the tetragonal Ir4Cu (101) surface (I4/m) (9.6 Å slab) was studied in r2SCAN+SOC (remark: doubtful: it includes the strain energy of another functional's geometry), where its surface energy per unit area equals 2.9 J m⁻².
Within WC, tetragonal BaLa3Ag4 (P4/mmm) is found to have a density of states within about 0.4 eV of the Fermi energy of 1.015 states/eV per atom.
A Cd substitutional on Au in monoclinic YbAu4 (C2/m) (sublattice concentration 1/24) was studied in GGA-PBEsol, where its substitutional energy equals 0.0 eV.
Within PBEsol+DMFT, the (11-20) surface of La2NiTiO6 (R-3) (5.6 Å film) (remark: not the ground state) is found to have a maximum dynamically screened moment of a d shell in the paramagnetic state of 1.849 Bohr magnetons and a largest instantaneous d-electron local moment of 1.899 Bohr magnetons.
A Mo substitutional on Ta in orthorhombic tantalum(V) oxide (Ta2O5) (Cmmm) (with 25% molybdenum) was studied in r2SCAN+SOC, where its total magnetization of the cell equals 0.994 Bohr magnetons, its maximum atom-resolved spin moment equals 0.840 Bohr magnetons and its maximum magnitude of the site-projected orbital moment equals 0.071 Bohr magnetons.
Within LDA, the (010) surface of RbK2SnSb3 (Cm) (8.6 Å film) (remark: doubtful: it includes the strain energy of another functional's geometry) is found to have a surface energy per unit area of 0.5 J m⁻².
Within r²SCAN, neutral antisite In on the Zn sublattice in trigonal Ca3Au4Zn2In2 (P-3m1) (33-atom simulation cell) is found to have a density of states within about 0.4 eV of the Fermi energy of 0.456 states/eV per atom.
Within r²SCAN, hexagonal V5P3 (P63/mcm) is found to have a cell parameter a of 6.910 angstrom and a cell length c of 4.780 angstrom.
A neutral Ge vacancy in tetragonal Ti2NbGe2 (P4/mbm) (40-atom simulation cell) was studied in r²SCAN, where its mean radial displacement of the defect's first coordination shell (positive outward) equals -0.017 angstrom and its largest displacement of a host atom equals 0.141 angstrom.
the rhombohedral Ge4S2SeTe (11-20) surface (R3m) (5.9 Å slab) was studied in HSEsol, where its calculated minimum direct energy gap equals 1.450 eV.
the orthorhombic Ca2GeP2 (100) surface (Cmc21) (3.8 Å slab) was studied in WC, where its calculated minimum direct energy gap equals 1.552 eV.
Within GGA-PBEsol, a neutral In vacancy in hexagonal CaInGe (P63/mmc) (36-atom supercell, elemental reference states) is found to have a formation energy of 0.5 eV.
Experiment gives TlSbTe2 (R-3m) a volume of 32.93 Å³/atom (diffraction). Within HSE, TlSbTe2 (C2/m) is found to have a volume per atom of 34 Å3/atom.
A C substitutional on N in rhombohedral Ti2InN (R3m) (sublattice concentration 1/7) was studied in LDA (remark: doubtful: it includes the strain energy of another functional's geometry), where its substitutional energy equals 2.3 eV.
Within r2SCAN+SOC, B substituting for C (next to 3 Hf, 1 Nb and 2 V) in VHf2NbC4 (P-1) (1 in 16) (remark: doubtful: it includes the strain energy of another functional's geometry) is found to have a substitutional energy of 0.6 eV.
orthorhombic ScIn3Bi2O4 (Amm2) was studied in r²SCAN, where its density of states within about 0.4 eV of the Fermi energy equals 0.232 states/eV per atom.
In experiments on NaLiTe (Pnma), the volume is 25.07 Å³/atom (diffraction). Within PET-OMAD-S (machine-learned potential), tetragonal NaLiTe (P4/nmm) is found to have a volume per atom of 24 Å3/atom.
Within r2SCAN+D4, rhombohedral Zn7S4Se3 (R3) is found to have a calculated widest band gap in the vicinity of the Fermi level of 2.357 eV and a calculated ε(lowest unoccupied) − ε(highest occupied) of 2.357 eV.
Within OFR2, a neutral Ge-on-Pd antisite in SrPdRhGe2 (I-4m2) (25-atom cell, from the pure elements) (remark: doubtful: it includes the strain energy of another functional's geometry) is found to have a formation energy of 1.4 eV.
Within BLYP, a neutral Ga vacancy in tetragonal LaZn2GaGe (P4/nmm) (40-atom simulation cell) is found to have a density of states within about 0.4 eV of the Fermi energy of 0.290 states/eV per atom.
Within HSE, the orthorhombic MoCoNi2Si5 (010) surface (Imm2) (5.7 Å slab) is found to have a work function Φ of 4.7 eV.
Within rev-vdW-DF2, CaSn2 (R-3m) is found to have a density of states within about 0.4 eV of the Fermi energy of 0.191 states/eV per atom.
rhombohedral LuTlPo2 (R-3m) was studied in r²SCAN, where its volume per atom equals 36 Å3/atom.
the tetragonal RuPdGa2 (110) surface (P4/mmm) (10.8 Å slab) was studied in GGA-PBEsol, where its surface energy per unit area equals 1.5 J m⁻².